Computed values

When zinc-blende GaN is calculated with RPA@r2SCAN, the energy of formation is -0.6 eV per atom. In experiments on GaN (P63mc), the formation enthalpy is -130 kJ/mol (a quantity whose measured values have been debated).
When trigonal BrMgO<sub>6</sub>Tl in P312 is calculated with DFT (PBEsol), the energy of formation is -0.6 eV per atom.
When tetragonal BaCu<sub>2</sub>P<sub>2</sub> in P4/nmm is calculated with DFT (r2SCAN), the energy of formation is -0.6 eV per atom.
We ran BEEF-vdW on trigonal AsBrTe in P3m1 and found that its energy of formation is -0.3 eV per atom.
When NbSiAs in P4/nmm is calculated with DFT (PBEsol), the energy of formation is -0.7 eV per atom.
When B4P2AsSb in P3m1 is calculated with RPA@r2SCAN, the energy of formation is -0.1 eV per atom.
We ran rVV10 on trigonal FI<sub>5</sub>P<sub>3</sub>Rh<sub>3</sub> in P31m and found that its energy of formation is -0.6 eV per atom.
We ran SevenNet-0 (machine-learned potential) on orthorhombic Br<sub>3</sub>ClCs<sub>2</sub>Pd in Amm2 and found that its energy of formation is -1.4 eV per atom.
We ran SevenNet-0 (machine-learned potential) on orthorhombic Ga<sub>2</sub>La<sub>2</sub>O<sub>2</sub>SSe<sub>3</sub> in Pmc2<sub>1</sub> and found that its energy of formation is -1.8 eV per atom.
We ran TM on trigonal AlAsIn<sub>2</sub>P<sub>2</sub> in P3m1 and found that its energy of formation is -0.3 eV per atom.
We ran hybrid DFT (HSE06) on trigonal ordered Rb<sub>0.5</sub>K<sub>2.5</sub>P in P3m1 and found that its energy of formation is -0.2 eV per atom.
We ran PET-MAD-S 1.6 (machine-learned potential) on rhombohedral B<sub>2</sub>Ga<sub>2</sub>InP<sub>5</sub> in R3m and found that its energy of formation is -0.2 eV per atom.
We ran SG4 on monoclinic AcLaSSe<sub>3</sub>Tl<sub>2</sub> in Pm and found that its energy of formation is -1.4 eV per atom.
We ran r2SCAN+rVV10 on Mg4ZrAg in P4/mmm and found that its energy of formation is -0.1 eV per atom.
We ran r2SCAN+D4+SOC on monoclinic ordered In<sub>0.25</sub>Al<sub>0.75</sub>Sb in Cm (remark: doubtful: it includes the strain energy of another functional's geometry) and found that its energy of formation is -0.2 eV per atom.
We ran mBEEF on Hg2Zn2S3Te in P3m1 and found that its energy of formation is -0.4 eV per atom.